First-principles data

r2SCAN+D3(BJ) gives orthorhombic perovskite magnesium metagermanate an average volume per atom of 9 A^3/atom. Experiment gives MgGeO3 (C2/c) a volume of 10.88 Å³/atom (293 K, diffraction).
MACE-MPA-0 (machine-learned potential) gives tetragonal ordered Nb₀.₇₅Ta₀.₂₅Ru [No. 123] an average volume per atom of 16 A^3/atom.
r2SCAN+D3(BJ) gives monoclinic silicon disulfide (SiS₂) [No. 12] an average volume per atom of 17 A^3/atom. As measured, SiS2 (I-42d) has a volume of 21.34 Å³/atom (diffraction).
PBEsol predicts that monoclinic iridium monosilicide (IrSi) [No. 14] (biaxially strained by -1.2% in the (001) plane) has an average volume per atom of 13 A^3/atom. As measured, unstrained IrSi (Pnma) has a volume of 13.99 Å³/atom (diffraction).
rigid-ion Morse (force field) gives B2 nickel oxide (remark: not the ground state) an average volume per atom of 9 A^3/atom. In the lab, NiO (Fm-3m) shows a volume of 9.08 Å³/atom (diffraction).
HSE06 gives MnCN2 [P63/mmc] (remark: not the ground state) an average volume per atom of 12 A^3/atom.
r²SCAN predicts that tetragonal FePd₃Ni₄ [No. 139] has an average volume per atom of 12 A^3/atom.
GFN1-xTB (tight binding) gives triclinic ordered PtSe₀.₁₂₅S₀.₈₇₅ [No. 1] (uniaxial strain ∥ [010]: -1.6%) an average volume per atom of 18 A^3/atom.
SevenNet-l3i5+D3(BJ) (machine-learned potential) gives triclinic C₅H₈BrIN₂OSe [No. 2] an average volume per atom of 13 A^3/atom.
r²SCAN predicts that Cu3AuSn6 [R-3m] (-2% uniaxial strain along [0001]) has an average volume per atom of 21 A^3/atom.
PBEsol gives tetragonal BaCdBiF [No. 129] an average volume per atom of 26 A^3/atom.
r²SCAN predicts that rhombohedral PbSi₇C₃Ge₅ [No. 160] (at 12 gigapascals) has an average volume per atom of 16 A^3/atom.
MACE-MPA-0+D3(BJ) (machine-learned potential) gives orthorhombic Bi₂TeO₆ [No. 64] an average volume per atom of 14 A^3/atom.
vdW-DF-cx predicts that trigonal ordered Zr₀.₅Ti₀.₅C [No. 164] has an average volume per atom of 11 A^3/atom.
r²SCAN predicts that NbIr2Co [P4/mmm] has an average volume per atom of 14 A^3/atom.
PBEsol gives tetragonal UAuSb₂ [No. 129] (biaxially strained by +1% in the (001) plane) an average volume per atom of 23 A^3/atom.
PBEsol predicts that hexagonal dinickel germanide (Ni₂Ge) [No. 194] (uniaxial strain ∥ [11-20]: -0.8%) has an average volume per atom of 11 A^3/atom.
HSE06 predicts that Ba3SrMg2Si4O14 [Cm] has an average volume per atom of 15 A^3/atom.
TM predicts that tetragonal Hf₄ZrN₄ [No. 87] has an average volume per atom of 13 A^3/atom.
r²SCAN gives orthorhombic Mo₄Ir₂PtAg [No. 25] (biaxially strained by +2.25% in the (001) plane) an average volume per atom of 16 A^3/atom.
BEEF-vdW gives tetragonal MgSnSe₂ [No. 123] an average volume per atom of 25 A^3/atom.
PET-OMat-S (machine-learned potential) gives Mn2Co3Pt2Ni [I-4m2] an average volume per atom of 12 A^3/atom.
r2SCAN+D3(BJ) gives 2H-NbS2 [P63/mmc] (remark: doubtful: a label or description may not fit the structure that was computed) an average volume per atom of 20 A^3/atom.
SOGGA gives monoclinic Cd₂Sn₂PSb₃ [No. 5] (biaxially strained by -2.4% in the (001) plane) an average volume per atom of 31 A^3/atom.
PET-MAD-S 1.6 (machine-learned potential) gives tetragonal TaTiMoPd [No. 99] an average volume per atom of 16 A^3/atom.
r²SCAN predicts that monoclinic In₂HfBr₂I₄ [No. 12] (biaxially strained by -3% in the (100) plane) has an average volume per atom of 37 A^3/atom.
r²SCAN predicts that Cu3Au-type PtNi₃ (spins antiparallel between neighbouring (111) planes) has an average volume per atom of 12 A^3/atom.
PET-OMat-S (machine-learned potential) gives orthorhombic Ga₄AlInN₆ [No. 65] (uniaxial strain ∥ [001]: +0.8%) an average volume per atom of 10 A^3/atom.
PBEsol predicts that AcCd2BiO6 [R3] (R3 order with 50% unlike pairs) has an average volume per atom of 14 A^3/atom.
MACE-MPA-0 (machine-learned potential) gives TiMoSi2C4 [P3m1] an average volume per atom of 12 A^3/atom.
r²SCAN predicts that zinc-blende ZnSe (initial structure: zinc blende) has an average volume per atom of 23 A^3/atom. Experimentally, it has a volume of 22.76 Å³/atom (diffraction).
HSE06 gives tetragonal HfZrPt₁₂In₂ [No. 139] (biaxially strained by +3% in the (110) plane) an average volume per atom of 16 A^3/atom.